| Compound | Symmetry | Case | Theory | Remark | Result | experiment |
|---|---|---|---|---|---|---|
| SnGeO4 | Cmmm | - | r2SCAN | - | calculated minimum direct band gap 1.768 eV | - |
| Sn3Rh4Nb4Sb | P-43m | (111)-plane biaxial strain: +0.5% | PBEsol | - | lowest optical-branch frequency at the BZ center (negative for an imaginary mode) 76.00 cm-1 | - |
| Hg5S2SeTe2 | C2/m | - | HISS | - | DOS near EF (about ±0.2 eV) 0.194 states/eV per atom | - |
| SnSi5C6 | P1 | - | r2SCAN | - | bulk elastic modulus 188 GPa | - |
| TiLi2N2 | P-3m1 | under uniaxial strain of +2.4% in the [1-100] direction | HSE06 | - | calculated E_gap 1.86 eV | - |
| ZnSrSb | C2/m | - | LDA | - | aggregate shear-wave velocity VS 1.859 km s⁻¹; elastic-constant Debye temperature TD 206.6 K | - |
| AlInCu2S4 | I-42m | - | LDA | doubtful: it includes the strain energy of another functional's geometry | heat of formation -0.76 eV/atom | - |
| Cd2Mg5S7 | R3m | - | r2SCAN | - | low-frequency dielectric constant 6.9 | - |
| W3Ta2Ti | Cmm2 | - | EAM (force field) | - | bulk elastic modulus 215 GPa | - |
| Al5In2As4P3 | R3m | (0001)-plane biaxial strain: +1% | r2SCAN | - | lowest optical-branch frequency at the BZ center (negative for an imaginary mode) 35.85 cm-1; mean electronic dielectric constant ε∞ 8.564; static refractive index n(0) averaged over directions 2.926 | - |
| LaLiS2 | P-3m1 | - | PBEsol | without LO-TO splitting | highest optical phonon frequency at Γ 342 cm-1 | - |
| solid hydrogen peroxide (HO) | P41212 | at 8 GPa | vdW-DF-cx | - | lowest optical-branch frequency at the BZ center (negative for an imaginary mode) 135.8 cm-1 | - |
| 4H-SnS2 | - | [1-100]–[0001] shear strain: +3.38% | HSE06+D3(BJ) | - | calculated E_gap 2.16 eV | unstrained SnS2 (4-layer polytype, P63mc): band gap = 2.22 eV (optical absorption) |
| In4Sr3O9 | R3 | - | PBEsol | - | volume per atom 14.7 Å3/atom | - |
| SnSrN | P4/nmm | - | HSE12s | - | DOS near EF (about ±0.2 eV) 0.155 states/eV per atom; G_Hill 40.87 GPa; E_Hill 102.6 GPa; single-crystal elastic constant C11 94.12 GPa; single-crystal elastic constant C12 52.36 GPa; single-crystal elastic constant C13 33.77 GPa | - |
| Cs2AgAuTe2 | P-6m2 | -0.5% uniaxial strain along [0001] | BEEF-vdW | without LO-TO splitting | highest optical phonon frequency at Γ 116 cm-1 | - |
| Sn2Sc6O | Fm-3m | - | HSE06 | - | DOS near EF (about ±0.2 eV) 0.955 states/eV per atom | - |
| CdCu2SiSeTe3 | Cm | - | r2SCAN | - | calculated minimum direct band gap 0.658 eV | - |
| MoHfB2 | Amm2 | - | r2SCAN | - | room-temperature resistivity 16.4 μΩ-cm | - |
| Ga2Se2Te | Immm | on the lattice of Sc2Se2Te | PBEsol | - | calculated E_gap 0.00 eV | - |
| P | P2/m | - | HISS | - | calculated E_gap 0.76 eV | P (orthorhombic layered black phosphorus, Cmce): band gap = 0.3 eV (electrical measurements) |
| CuLa2LiO2S2 | P-4m2 | - | PBEsol+D3 | without LO-TO splitting | highest optical phonon frequency at Γ 499 cm-1 | - |
| A15 AuV3 | - | (001)-plane biaxial strain: -2.4% | HSE06 | without LO-TO splitting | highest optical phonon frequency at Γ 306 cm-1 | - |
| Zr4C2TeSe | P-6m2 | - | WC | - | DOS near EF (about ±0.2 eV) 0.226 states/eV per atom | - |
| Pt2CoSc3 | P4/mmm | - | r2SCAN | - | magnetization M 0.14 μB per atom | - |
| Au3Sc2Ca | P4/mmm | - | SevenNet-l3i5 (machine-learned potential) | without LO-TO splitting | highest optical phonon frequency at Γ 214 cm-1 | - |
| NbTa2N3 | P-62c | - | r2SCAN | - | volume per atom 11.4 Å3/atom | - |
| Pd4Ag4AlGa | Cmmm | - | PET-OMAD-S (machine-learned potential) | - | G_Hill 45.09 GPa; E_Hill 122.0 GPa; maximum zone-centre vibrational frequency of the computational cell 300.2 cm-1; mixing energy relative to Pd2Ag2Al and Pd2Ag2Ga in the I4/mmm structure -0.715 meV atom⁻¹; Hill-averaged Poisson ratio 0.353; longitudinal sound speed in the polycrystalline material 4.353 km s⁻¹ | - |
| CuSr2 | Fm-3m | - | PBEsol | without LO-TO splitting | highest optical phonon frequency at Γ 122 cm-1 | - |
| cubic MoBaO3 | - | - | MACE-MPA-0 (machine-learned potential) | - | lowest optical-branch frequency at the BZ center (negative for an imaginary mode) 106.8 cm-1 | - |
| BaF2 | P-62m | - | PBEsol | - | volume per atom 17.3 Å3/atom | BaF2 (Fm-3m): volume = 19.86 Å³/atom (diffraction) |
| CsRbCaBrI3 | Imm2 | - | MS-B86bl | - | CBM effective mass 0.38 m_e | - |